Simulation summary

Calculations on Cd2ZnS2Se in P3m1 with PBE yield a formation energy per atom of -0.63 eV atom⁻¹. With PBE, we obtain for GeSiO4 in I-4 a lattice parameter a of 5.037 Å, a c lattice constant of 7.519 Å, a crystal density of 2.868 g/cm³, an avg. NN distance r<sub>NN</sub> of 1.668 Å, a shortest Ge–neighbor distance in the first coordination shell of 1.771 Å and a longest Ge–X distance (X = first-shell neighbor) of 1.771 Å. Calculations on ZrTiMo<sub>2</sub>Si<sub>4</sub> in Pmm2 (+1% uniaxial deformation along [001]) with LDA (VWN) yield a DOS near E<sub>F</sub> (about ±0.2 eV) of 0.632 states/eV per atom. Calculations on BaSrTi<sub>2</sub>O<sub>6</sub> in Fm-3m (-2.4% biaxial strain parallel to (001)) with PBEsol yield a calculated minimum direct energy gap of 1.780 eV. In experiments on BaSrTi2O6 (alloy, Pm-3m), the smallest direct gap is 3.96 eV (film, optical transmittance).